Calculated properties

Formula & Space group & Case & lab value & Functional & Atomic volume [A^3/atom] \\
\hline
NbSc4Sr2Ba3O13 & #123 & - & - & DFT (r2SCAN) & 14.6 \\
Hf2ZrC2N & Immm & - & - & DFT (r2SCAN) & 12.4 \\
Nb8W7Si3B6 & I4/mcm & - & - & DFT (r2SCAN) & 13.4 \\
Ta4KSi8N16 & #187 & - & - & DFT (r2SCAN) & 12.6 \\
barium molybdate & #230 & - & BaMoO4 (I41/a): volume = 16.67 Å³/atom (298 K, diffraction) & r2SCAN+U+rVV10 & 18.9 \\
BaPdPtGe2 & I-4m2 & - & - & revTPSS & 21.5 \\
cubic Hf3N4 & I-43d & - & volume = 10.75 Å³/atom (diffraction) & hybrid DFT (HSE06) & 10.7 \\
AlCuLi & #156 & - & - & DFT (r2SCAN) & 13.1 \\
Tl3AsO3 & R3m & - & - & r2SCAN+rVV10 & 20.0 \\
silver hydrogen fluoride & #205 & - & - & DFT (r2SCAN) & 12.7 \\
Cd3I5 & C2/m & - & - & r2SCANh & 40.2 \\
Bi2Y3O & #129 & - & - & DFT (r2SCAN) & 25.5 \\
Pt7Hf & #225 & - & - & DFT (r2SCAN) & 15.7 \\
ordered Ta0.5Nb0.5C & #141 & - & - & DFT (r2SCAN) & 11.2 \\
AlGaMo & #63 & - & - & hybrid DFT (HSE06) & 15.0 \\
WTiO5 & #12 & - & - & r2SCAN+U & 13.0 \\
Zr3MgCN3 & #221 & - & - & DFT (r2SCAN) & 12.0 \\
Cu16La7PbO32 & #1 & - & - & hybrid DFT (HSE06) & 11.8 \\
Si7C6 & #17 & - & - & DFT (r2SCAN) & 11.2 \\
scandium vanadate & #62 & - & ScVO4 (I41/amd): volume = 11.79 Å³/atom (296 K, diffraction) & r2SCAN+rVV10 & 13.0 \\
Hf9Si8N16 & P-31m & - & - & DFT (r2SCAN) & 12.5 \\
Pd32C & Pm-3m & no spin & - & DFT (r2SCAN) & 14.7 \\
Zr6TlB10Bi & #156 & - & - & r2SCAN+rVV10 & 12.8 \\
Rh2Ni7O10 & #2 & - & - & r2SCAN+U & 9.8 \\